Calculated properties

HSE06+D3(BJ) predicts that P2Te3 (C2/m) has a V/N of 23.8 Å3/atom.
DFT-PBEsol predicts that orthorhombic Sn5Ge2Si3 (Imm2) (biaxial ε_∥ = -1.6%, (100) plane) has a V/N of 27.0 Å3/atom.
WC predicts that GeSi3 (P3m1) (+1.2% biaxial strain in the (0001) plane) has a V/N of 21.1 Å3/atom.
HSE06+D3 gives As2Se3 (P-3m1) (+2.4% biaxial strain in the (0001) plane) a V/N of 23.9 Å3/atom. Measurements on unstrained As2Se3 (P21/c) find a volume of 25.62 Å³/atom (diffraction).
DFT (r2SCAN) gives cubic Ag3SbO4 (P-43n) (-2% [110] uniaxial strain) a V/N of 15.4 Å3/atom.
DFT-PBEsol predicts that half-Heusler TaPtGa has a V/N of 17.9 Å3/atom.
PET-OMat-S (machine-learned potential) gives tetragonal Pd2AgSn (P4/mmm) a V/N of 17.5 Å3/atom.
hybrid DFT (HSE06) predicts that Ba4Zn2Sb3P (Cm) has a V/N of 34.3 Å3/atom.